| crystal | space group | functional | average volume per atom [A^3/atom] | experiment |
|---|---|---|---|---|
| triclinic Bi$_{4}$O$_{7}$ | No. 2 | DFT-r2SCAN | 15.6 | volume 15.47 Å³/atom (diffraction) |
| NbAu2 | I4/mmm | DFT-PBEsol | 17.0 | NbAu2 (P6/mmm): volume 16.89 Å³/atom (diffraction) |